DFT results

crystal	space group	system	method	remark	calculated band gap [eV]	expt.
α-Ti3C2Si	-	-	r2SCAN+rVV10	-	0.00	band gap = 0 eV (a metal, no gap)
W3MoO12 (tungsten molybdenum oxide)	Pmm2, #25	-1% biaxial strain in the (010) plane	HSE06@PBE	-	1.99	-
MnCu4Hg5 intermetallic	P4/mmm, #123	+1.2% biaxial strain in the (001) plane	r2SCAN meta-GGA	-	0.00	-
Sc3SnO2 (scandium tin oxide)	P6_3/mmc, #194	-	rMS-RPBEl	-	0.00	-
SnSi5 (tin silicide)	R32, #155	on the lattice of GeSi5	HSE06 hybrid DFT	-	0.73	-
Cu2HgSnSe2S2	Fmm2, #42	+1.6% biaxial strain in the (001) plane, other dimensions held	r2SCAN meta-GGA	doubtful: the gap is so narrow that the bands may be crossed or inverted	0.06	-
C18H12N4	P-1	+3% biaxial strain in the (001) plane, other dimensions held	rVV10	-	1.53	-
Ba2BiTaO6	C2/m	+0.75% uniaxial strain along [001]	CAM-B3LYP	-	6.39	Ba2BiTaO6 (R-3): band gap = 3.2 eV (film, 40 nm, optical absorption)
K3AlF6 (potassium aluminum fluoride)	I4/mmm, #139	-	evGW0@PBEsol	-	10.06	-
Be3Zn3S4Te2	P3m1, #156	+0.75% biaxial strain in the (0001) plane	r2SCANh	-	2.42	-
La2TaNbO8 (lanthanum tantalum niobium oxide)	C2, #5	+1.6% biaxial strain in the (100) plane	GW (G0W0@HSE06)	-	6.11	-
Ag2HgSiSe3Te	Cm, #8	+0.75% biaxial strain in the (010) plane	DFT (PBEsol)	-	0.00	-
IrAl8	I4/mmm	at 10 GPa	r2SCAN meta-GGA	-	0.00	-
C2H4N4	P21/c	-	GW (G0W0@HSE06)	-	7.78	-
Sr2Ca2Sb2Te	I4/mmm, #139	-	HSE06 hybrid DFT	-	1.03	-
MnCu4Zn5	P4/mmm	-	DFT (PBEsol)	-	0.00	-
TbPtC2 (terbium platinum carbide)	Amm2, #38	+1% uniaxial strain along [100]	HSE06 hybrid DFT	-	0.00	-
alpha-cristobalite SiO2	P41212	-	evGW@r2SCAN	-	9.89	SiO2 (quartz, P3121): band gap = 9.0 eV (approximate)
SnZnSe2 (tin zinc selenide)	P3m1, #156	at 4 GPa	LC-ωPBE	-	4.17	-
TiPtGe (titanium platinum germanide)	P4/nmm, #129	+2.25% biaxial strain in the (001) plane, other dimensions held	DFT-LDA	-	0.00	-
LiSr2AuO4	P4/mmm	-2% biaxial strain in the (001) plane	HSE06 hybrid DFT	-	2.80	-
Au2AgSn intermetallic	R3m, #160	on the lattice of Au2CuSn	HSE06 hybrid DFT	-	0.00	-
CuNbO3 (copper niobium oxide)	P2_1/c, #14	+1% biaxial strain in the (001) plane	HSE12s	-	2.13	unstrained CuNbO3 (monoclinic, C2/m): band gap = 2.0 eV
Ti3AlC2 MAX phase	-	-2% biaxial strain in the (11-20) plane	r2SCAN meta-GGA	-	0.00	unstrained Ti3AlC2 (MAX phase, P63/mmc): band gap = 0 eV (a metal, no gap)